{"formula": "Ag2LiScCl6 (silver lithium scandium chloride)", "sg": "No. 225", "xc": "HSE06 hybrid DFT", "computed Eg (direct) [eV]": 3.165}
{"formula": "Al4Se3S", "sg": "No. 156", "xc": "GW (G0W0@PBE)", "computed Eg (direct) [eV]": 3.371}
{"formula": "α-BeI2", "case": "uniaxial strain ∥ [001]: +0.8%", "xc": "vdW-DF-cx", "computed Eg (direct) [eV]": 3.984}
{"formula": "α-Cs3Sb2Cl9", "sg": "No. 150", "case": "under 2 GPa", "xc": "HSE06@PBE", "computed Eg (direct) [eV]": 2.725, "experiment": "Cs3Sb2Cl9 (orthorhombic beta phase, Pnma) at ambient pressure: optical gap = 2.98 eV (UV-vis diffuse reflectance)"}
{"formula": "rock-salt MgS", "xc": "PBE0", "computed Eg (direct) [eV]": 5.430}
{"formula": "HgZnS2 (mercury zinc sulfide)", "sg": "No. 8", "xc": "PBE0@PBE", "computed Eg (direct) [eV]": 2.127}
{"formula": "Cd4S2SeTe", "sg": "No. 8", "case": "(001) plane strained biaxially by -3%", "xc": "vdW-DF-cx", "computed Eg (direct) [eV]": 0.210}
{"formula": "AuAlCl4 (gold aluminum chloride)", "sg": "No. 12", "xc": "B3LYP", "computed Eg (direct) [eV]": 3.351}